According to DFT-HSE06, Ga4 S1 Se7 (#1) has a computed energy gap of 1.53 eV.

According to DFT-HSE06, Mg2Pb2S3Se (R3m) has an atomic volume of 29.2 A^3/atom.

At the DFT (LDA) level, Cd1 Hg3 Se4 (#215) (remark: doubtful: it includes the strain energy of another functional's geometry) shows a ΔH_mix relative to CdSe (F4̄3m) and HgSe (F4̄3m) of 3.153 meV per atom.

According to MACE-MPA-0 (machine-learned potential), Cs1 O4 Os1 Rb1 (#82) has an atomic volume of 27.8 A^3/atom.

According to optB88-vdW, palladium monotelluride (#160) has a near-Fermi-level density of states (DOS, window half-width ≈ 0.2 eV) of 0.464 states/eV per atom.

According to DFT-PBEsol, O8 Ta1 Ti2 Y1 (#119) has a computed energy gap of 2.79 eV.

According to DFT-r2SCAN, Cu2 In1 (#63) (+1% biaxial strain in the (001) plane) has a d_max from In to its first coordination shell of 3.417 Å and an out-of-plane strain normal to (001) of -0.955 %.

According to LDA+U, As1 Ca1 Cl1 Mg1 (#166) has an atomic volume of 22.8 A^3/atom.

As measured, unstrained Cs2NaFeCl6 (Fm-3m) has an ordered moment of 3.4 μB (for Fe, 1.5 K, neutron powder diffraction). According to mBEEF, cubic cesium sodium iron chloride (+0.75% shear strain between [001] and [110]) has a largest atomic spin magnetic moment of 4.044 μ_B, a total energy per atom referenced to zero strain of 0.053 meV per atom and a shearing stress of 0.089 GPa.

At the DFT-r2SCAN level, Cd5 S4 Te2 Zn1 (#8) shows an atomic volume of 27.4 A^3/atom.

According to HISS+SOC, Ba1 S6 W2 (#12) has a bulk elastic modulus of 53 GPa.

According to M06-SX, In3 S3 Sb1 (#8) has a computed energy gap of 0.73 eV.

According to TM, Bi1 Se2 Ti1 (#187) has an atomic volume of 23.9 A^3/atom.

According to DFT-PBEsol, Ti2GaC (R3m) has an intrinsic resistivity at 300 K of 14.3 μΩ cm.

According to optB88-vdW, Al4 Ir1 Rh1 (#12) has an atomic volume of 14.3 A^3/atom.

According to DFT-HSE06, Cd4 S1 Se3 (#6) (-1.6% biaxial strain in the (001) plane) has a computed energy gap of 1.62 eV.